When a two-dimensional (2D) nanosheet of GeSb2Se2Te2 (R3m) (1-layer) is calculated with HSE03, the calculated smallest direct gap is 1.143 eV.

We ran PBEsol on MgCd2ZnS4 (Cm) and found that its calculated smallest direct gap is 1.623 eV.

When HfPtS4 (P2/m) is calculated with HSE06@PBE, the calculated smallest direct gap is 1.839 eV.

When the (100) Pb2SSe surface (P4/nmm) (slab thickness = 8.6 Å) is calculated with PBEsol, the calculated smallest direct gap is 1.120 eV. When bulk PbS0.5Se0.5 (alloy, Fm-3m) is measured, the band gap is 0.33 eV (300 K).

When the (010) surface of AlGaAs2 (Cm) (11.9 Å film) is calculated with HSE06@PBE, the calculated smallest direct gap is 2.197 eV.

We ran HSE06 on Ga4AlP2As3 (I-4m2) and found that its calculated smallest direct gap is 2.080 eV.

When a (110) slab of CdTe (cadmium(II) telluride) (slab thickness = 7.0 Å) is calculated with revPBE, the calculated smallest direct gap is 1.622 eV. When bulk CdTe (cubic, F-43m) is measured, the band gap is 1.45 eV.

When Al2CTe (R3m) is calculated with HSEsol, the calculated smallest direct gap is 1.072 eV.

When the (0001) surface of trigonal Te (P3121) (6.0 Å film) is calculated with PBE+D3(BJ), the calculated smallest direct gap is 0.854 eV. Experiment gives bulk Te (P3121) a band gap of 0.34 eV (bulk).

When ScSbSe2Te (R3m) is calculated with HSE06, the calculated smallest direct gap is 0.754 eV.

When a two-dimensional (2D) nanosheet of InS (indium(II) sulfide) (P63/mmc) (3L) is calculated with HSE06, the calculated smallest direct gap is 2.088 eV. When bulk InS (Pnnm) is measured, the smallest direct gap is 2.44 eV (single crystal, 300 K, optical measurements).

When a two-dimensional (2D) nanosheet of WMoS3Te (Pmn21) (2L) is calculated with HSE06@PBE, the calculated smallest direct gap is 1.381 eV.

We ran HSE06 on the (010) HfTiSe4 surface (P21/m) (slab thickness = 7.7 Å) and found that its calculated smallest direct gap is 1.675 eV.

When antifluorite Li2Te (Fm-3m) is calculated with HSE06@PBE, the calculated smallest direct gap is 3.889 eV.

When CdZn2S3 (I-4m2) is calculated with HSE06@PBE, the calculated smallest direct gap is 2.559 eV.

We ran LDA on a two-dimensional (2D) nanosheet of 2H-tin(IV) sulfide (P-3m1) (1-layer) and found that its calculated smallest direct gap is 1.672 eV. Experimentally, bulk SnS2 (P-3m1) has a smallest direct gap of 2.88 eV (optical measurement).

We ran r2SCAN+rVV10 on a (001) slab of CdO (cadmium(II) oxide) (P42/mnm) (slab thickness = 7.2 Å) and found that its calculated smallest direct gap is 0.832 eV. Experiment gives bulk CdO (Fm-3m) a smallest direct gap of 2.28 eV.

When cubic cadmium(II) fluoride is calculated with PBEsol, the calculated smallest direct gap is 3.429 eV. In experiments on it, the smallest direct gap is 8.7 eV.

We ran SCAN on pyrite-type PtP2 (Pa-3) and found that its calculated smallest direct gap is 1.991 eV.

We ran r2SCAN on the (11-20) GaAlNAs surface (P3m1) (slab thickness = 3.6 Å) and found that its calculated smallest direct gap is 2.643 eV.

When the (11-20) surface of Ga3P2Sb (P3m1) (4.0 Å film) is calculated with HSE06, the calculated smallest direct gap is 2.484 eV. Experimentally, Ga3P2Sb (alloy, F-43m) has a band gap of 1.65 eV (film).

When a two-dimensional (2D) nanosheet of InGaS2 (R3m) (3L) is calculated with HSE06@PBE, the calculated smallest direct gap is 1.959 eV.

When the (11-20) CdZnSeTe surface (R3m) (slab thickness = 4.3 Å) is calculated with PBEsol, the calculated smallest direct gap is 2.086 eV.

We ran HSE06@PBE on a two-dimensional (2D) nanosheet of InGaSSe (R3m) (2L) and found that its calculated smallest direct gap is 1.952 eV.